SCAN predicts that GaBP2 (P3m1) has a volume of 16 Å3/atom. r2SCAN gives SiC (silicon carbide) (Pmma, orthorhombic) a volume of 11 Å3/atom. As measured, SiC (R3m) has a volume of 10.36 Å³/atom (diffraction). PBE+U predicts that olivine-type CaCoGeO4 has a volume of 13 Å3/atom. optB88-vdW predicts that ordered Zr0.5Hf0.5O2 (P-4m2, tetragonal) has a volume of 11 Å3/atom. PBE gives CdZnSeTe (R3m, rhombohedral) (-1.2% biaxial strain in the (10-10) plane) a volume of 30 Å3/atom. PBEsol predicts that SnGeO4 (Cmmm) has a volume of 11 Å3/atom. MACE-MPA-0 (machine-learned potential) predicts that Ba2ZrSnO6 (Fm-3m) has a volume of 15 Å3/atom. r2SCAN predicts that Ba3HfTi2O9 (P4mm, tetragonal) has a volume of 13 Å3/atom. r2SCAN predicts that zinc-blende GaP (F-43m) has a volume of 21 Å3/atom. Experimentally, it has a volume of 20.24 Å³/atom (diffraction). LDA predicts that wurtzite CdSe (P63mc) has a volume of 28 Å3/atom. As measured, CdSe (P63mc) has a volume of 28.05 Å³/atom (diffraction). PW91 gives AgCuNiSn (F-43m) (+1.5% biaxial strain in the (001) plane) a volume of 16 Å3/atom. PET-OMat-S (machine-learned potential) gives LiLa2ZnIn2 (P-6m2, hexagonal) a volume of 27 Å3/atom. PBE predicts that heazlewoodite (nickel subsulfide) (+2.4% biaxial strain in the (11-20) plane) has a volume of 14 Å3/atom. In experiments on unstrained Ni3S2 (R32), the volume is 13.60 Å³/atom (diffraction). PBEsol predicts that MnTiN2 (P63/mmc, hexagonal) (remark: not the ground state) has a volume of 9 Å3/atom. MEAM (force field) predicts that NiFe (R-3m, rhombohedral) has a volume of 11 Å3/atom. Measurements on NiFe (P4/mmm) find a volume of 11.49 Å³/atom (diffraction). PBE gives FeNiCdZn (Pmm2, orthorhombic) (+2.4% biaxial strain in the (001) plane) a volume of 15 Å3/atom. MACE-MPA-0 (machine-learned potential) gives GeSi7C7Sn (P3m1, trigonal) a volume of 12 Å3/atom. MACE-MPA-0 (machine-learned potential) predicts that Zr3Ni5Si8 (Pmm2, orthorhombic) (at 2 GPa) has a volume of 14 Å3/atom. LDA predicts that HfNb3Si4 (Pm, monoclinic) has a volume of 15 Å3/atom. r2SCAN gives PbSi4Ge5 (I-4m2, tetragonal) (+1% biaxial strain in the (001) plane) a volume of 23 Å3/atom. r2SCAN predicts that B2 VRu (Pm-3m, cubic) has a volume of 13 Å3/atom. When VRu (Pm-3m) is measured, the volume is 13.37 Å³/atom (diffraction). PBE gives BaSrTi2O6 (BST50) (Imm2, orthorhombic) (+2.4% biaxial strain in the (010) plane) a volume of 13 Å3/atom. PBE gives GaN (gallium nitride) (P-6m2, hexagonal) a volume of 10 Å3/atom. Experiment gives GaN (P63mc) a volume of 11.52 Å³/atom (diffraction). EAM (force field) gives CoPtAl5 (Cm, monoclinic) a volume of 15 Å3/atom.